{"compound": "CuLa3Se7Si", "space_group": "P6_3", "method": "r2SCAN+rVV10", "electron occupation of the 4p subshell per selenium atom": 4.6, "centre of gravity of the occupied Se 4p states with respect to the top of the valence band [eV]": -2.37}
{"compound": "Au8Pt4Sr", "space_group": "I4/mmm", "method": "r²SCAN", "N(E_F) with SOC [per eV per atom]": 0.49}
{"compound": "Ba2CuO6W", "space_group": "I4/mmm", "method": "r²SCAN", "spacing between the uppermost valence band and the next one of like spin [eV]": 0.23}
{"compound": "CoGa5U", "space_group": "P4/mmm", "method": "r²SCAN", "V/N [Å^3/atom]": 17.1, "lab value": "volume 17.21 Å³/atom (diffraction)"}